{"compound": "Pa2AlC2 (protactinium aluminum carbide)", "space_group": "No. 62", "method": "r²SCAN", "bulk modulus B_0 [GPa]": 144}
{"compound": "MnTiO4 (manganese titanium oxide)", "space_group": "No. 109", "method": "r2SCAN+U", "bulk modulus B_0 [GPa]": 236}
{"compound": "SrN2", "space_group": "C2/c", "method": "r²SCAN", "bulk modulus B_0 [GPa]": 67, "experiment": "SrN2 (I4/mmm): bulk modulus = 78 GPa (298 K, synchrotron powder XRD in a diamond-anvil cell)"}
{"compound": "P2O5", "space_group": "Fdd2", "method": "r2SCAN+rVV10", "bulk modulus B_0 [GPa]": 50, "experiment": "P2O5 (amorphous): bulk modulus = 24.8 GPa (293 K)"}
{"compound": "Nd2MnTiO6", "space_group": "P21/c", "method": "r²SCAN", "bulk modulus B_0 [GPa]": 169}
{"compound": "Zr2Pt2GeSi", "space_group": "No. 11", "method": "r2SCAN+D4", "bulk modulus B_0 [GPa]": 191}
{"compound": "Sr4Sb2Te", "space_group": "No. 122", "method": "r2SCAN+rVV10", "bulk modulus B_0 [GPa]": 36}
{"compound": "LiNbRu2 intermetallic", "space_group": "No. 225", "method": "r²SCAN", "bulk modulus B_0 [GPa]": 193}